Pt₂NiCuAl₄ in #5, gallium replacing platinum (next to 8 Al, 2 Cu, 1 Ni and 3 Pt), sublattice concentration 1/8 by DFT (PBE) → lattice parameter a 6.019 Å, cell parameter along the b axis 11.96 Å, lattice parameter c 3.075 Å, average of the 14 shortest interatomic distances from the doping site 2.827 Å, change in average atomic volume 0.532 %
LaBiOSe2 in P4/nmm, (100) surface, 8.2 Å film by revPBE → calculated VBM–CBM gap 0.81 eV
Cr₃AlO₄Cl₄ in #38, two-dimensional (2D) nanosheet, 1-layer by rev-vdW-DF2 → average nearest-neighbor distance 2.073 Å, out-of-plane distance between the outermost atoms 5.067 Å, lattice parameter a 3.813 Å, cell parameter along the b axis 6.344 Å
NiAl₃ in #187, copper replacing nickel, 25% Cu doping by DFT (r2SCAN) → electronic DOS in a window of about ±0.4 eV centered on the Fermi energy 0.394 states/eV per atom
InAlPSb in #160, neutral antimony vacancy, 28-atom simulation cell by AM05 → electronic DOS in a window of about ±0.4 eV centered on the Fermi energy 0.334 states/eV per atom
RbFe₂As₂ in #139, (101) face, film 7.2 angstroms in thickness by DFT (PBE) (remark: doubtful: it includes the strain energy of another functional's geometry) → surface energy γ 0.77 J m-2
Hf₃SnGe₂Si₂O₁₆ in #1 by DFT (PBEsol) → effective mass of electrons 1.23 m₀
wurtzite InSb by PET-OMAD-S (machine-learned potential) → atomic volume 34.6 Å^3/atom [expt.: InSb (F-43m): volume 33.85 Å³/atom (diffraction)]
wurtzite ZnTe in P63mc, (10-10) surface, 11.1 Å film by PET-OMat-S (machine-learned potential) → surface energy γ 0.21 J m-2 [expt.: ZnTe (F-43m): surface energy 0.56 J/m² ((110) face, fracture energy, fracture experiments)]
B2 MgSc, lead replacing magnesium, sublattice concentration 1/16 by DFT (PBEsol) → substitution energy E_sub -1.26 eV
CoFe in #11, (010) face, film 9.9 angstroms in thickness by AM05 → electronic DOS in a window of about ±0.2 eV centered on the Fermi energy 0.996 states/eV per atom, spin polarization P close to the Fermi level -68.46 %, largest single-site spin moment (m_max) 2.776 μB
BaFeNiAl₉ in #187, neutral nickel self-interstitial, 24-atom cell, chemical potentials of the pure elements by DFT (r2SCAN) (remark: doubtful: it includes the strain energy of another functional's geometry) → defect formation enthalpy ΔHf 0.55 eV
MgZnGe₂O₆ in #146 by SevenNet-l3i5 (machine-learned potential) → atomic volume 10.2 Å^3/atom
AuSn₄, film with its surfaces parallel to the (001) planes, ≈10-Å-thick layer by DFT (PBEsol) → lattice parameter a 6.487 Å, cell parameter along the b axis 11.77 Å, average nearest-neighbor distance 2.775 Å, out-of-plane distance between the outermost atoms 8.722 Å
WNbO4 in P-6m2, neutral Nb interstitial, 24-atom cell by optB86b-vdW → electronic DOS in a window of about ±0.4 eV centered on the Fermi energy 0.241 states/eV per atom
alpha-SnO in #129, nitrogen replacing oxygen, 12.5% N doping by DFT (LDA) → electronic DOS in a window of about ±0.4 eV centered on the Fermi energy 0.116 states/eV per atom
Be2I3Br in Cm by PBE+D3(BJ) → volumetric mass density 4.144 g/cm^3, average nearest-neighbor distance 2.302 Å, lattice parameter a 12.61 Å, cell parameter along the b axis 5.840 Å, lattice parameter c 5.871 Å, β angle of the conventional unit cell 117.4 deg
Al₃GaPAs₃ in #6 by PET-OMat-S (machine-learned potential) → atomic volume 22.9 Å^3/atom
orthorhombic tridymite (SiO₂) in #20 by PET-OMat-S (machine-learned potential) → atomic volume 15.6 Å^3/atom [expt.: volume 15.08 Å³/atom (diffraction)]
VMo₃Te₂S₆ in #6 by r2SCAN+rVV10+SOC → electronic DOS in a window of about ±0.4 eV centered on the Fermi energy 0.343 states/eV per atom
2H-SiC in P63mc, (11-20) surface, 4.6 Å film, hydrogen-capped by PBE+D3 (remark: doubtful: it includes the strain energy of another functional's geometry) → E_surf with the bulk solid and H₂ molecules as reference states 0.107 J m-2
delafossite PdCoO₂, (112̄0) face, film 4.3 angstroms in thickness by DFT (PBEsol) → electronic DOS in a window of about ±0.2 eV centered on the Fermi energy 0.978 states/eV per atom
scheelite-type PbWO4 in I41/a, (001) surface, 6.1 Å film by DFT (PBE) → ionization potential 7.35 eV
BN in P-6m2, C substituting for N (site 1 of 2), 1 in 18 by rev-vdW-DF2 → calculated largest eigenvalue gap in the neighborhood of the Fermi level 3.115 eV, calculated ε(lowest unoccupied) − ε(highest occupied) 0.330 eV [expt.: undoped BN (P-6m2): optical gap 6.04 eV (deep-UV cryogenic micro-photoluminescence of the exciton)]
rutile SnO₂ in #136 by r2SCAN+D3(BJ) → atomic volume 12.0 Å^3/atom [expt.: volume 11.97 Å³/atom (diffraction)]
RbLuSe₂ in #166, (112̄0) face, film 8.3 angstroms in thickness by HSE06@PBE → calculated VBM–CBM gap 3.02 eV
Zn₂SSe in #160, (112̄0) face, film 7.8 angstroms in thickness by DFT (LDA) (remark: doubtful: it includes the strain energy of another functional's geometry) → surface energy γ 0.55 J m-2
CsSrI₂Cl in #6 by DFT (PBEsol) (remark: doubtful: it includes the strain energy of another functional's geometry) → formation energy referenced to the P1 phases of CsSrCl₃ and CsSrI₃ -3.313 meV per atom
WSeTe in #156, scandium replacing tungsten (site 1 of 4), sublattice concentration 1/12 by PBE+D3(BJ) → lattice parameter a 3.424 Å, lattice parameter c 26.22 Å, average of the 6 shortest interatomic distances from the doping site 2.665 Å, change in average atomic volume 1.529 %
WSeS, two-dimensional (2D) nanosheet by LAK (remark: doubtful) → conduction band minimum below the vacuum level 3.44 eV
T2-MgAl₂C₂, (101̄1) face, film 10.5 angstroms in thickness by PW91 → ionization potential 3.60 eV
Ta₃Ge₅Si in #5, (001) face, film 6.8 angstroms in thickness by DFT (PBEsol) → work function Φ 4.64 eV